Computed values

When Mg2NiAg (P4/mmm) is calculated with PET-OMat-S (machine-learned potential), the mean atomic volume is 16.2 A^3/atom.
When tetragonal SrCuGaSi2 (I-4m2) is calculated with MACE-MPA-0 (machine-learned potential), the mean atomic volume is 18.6 A^3/atom.
When monoclinic BeHg4Te5 (Cm) is calculated with HSE06, the mean atomic volume is 32.3 A^3/atom.
When triclinic RbGaF3 (P-1) is calculated with GGA-PBEsol, the mean atomic volume is 18.9 A^3/atom.
We ran GGA-PBEsol on monoclinic Li3ScBi2 (C2/m) and found that its mean atomic volume is 20.4 A^3/atom.
We ran HSE06 on tetragonal ordered ZnSe0.25S0.25Te0.5 (I-4) and found that its mean atomic volume is 25.0 A^3/atom.
We ran EAM (force field) on cubic TaCoNiAl (F-43m) and found that its mean atomic volume is 13.7 A^3/atom.
When rhombohedral ordered MgGa0.5Al1.5O4 (R3m) is calculated with GGA-PBEsol, the mean atomic volume is 9.6 A^3/atom.
When WRhAl2 (Cmmm) is calculated with HSE06, the mean atomic volume is 14.2 A^3/atom.
We ran BEEF-vdW on Y2Ni8InSnAl4 (C2/m) and found that its mean atomic volume is 16.0 A^3/atom.
We ran vdW-DF-cx on triclinic Cs2AuCuTeSe (P1) and found that its mean atomic volume is 39.1 A^3/atom.
When Ag7Cu2 (R-3) is calculated with GGA-PBEsol, the mean atomic volume is 15.6 A^3/atom.
We ran r²SCAN on orthorhombic YSc2PtGa3Ge2 (Amm2) and found that its mean atomic volume is 18.3 A^3/atom.
When double perovskite La2NiPtO6 is calculated with r²SCAN, the mean atomic volume is 12.4 A^3/atom.
As measured, KTaO3 (Pm-3m) has a volume of 12.69 Å³/atom (298 K, diffraction). We ran MACE-MPA-0 (machine-learned potential) on rhombohedral KTaO3 (potassium tantalate) (R-3) and found that its mean atomic volume is 15.8 A^3/atom.
When monoclinic ordered Hf1.5Zr1.5PAs (Cm) is calculated with PET-OMat-S (machine-learned potential) (remark: doubtful: it relaxed to a cell whose proportions differ from the given one's by over 8%), the mean atomic volume is 20.0 A^3/atom.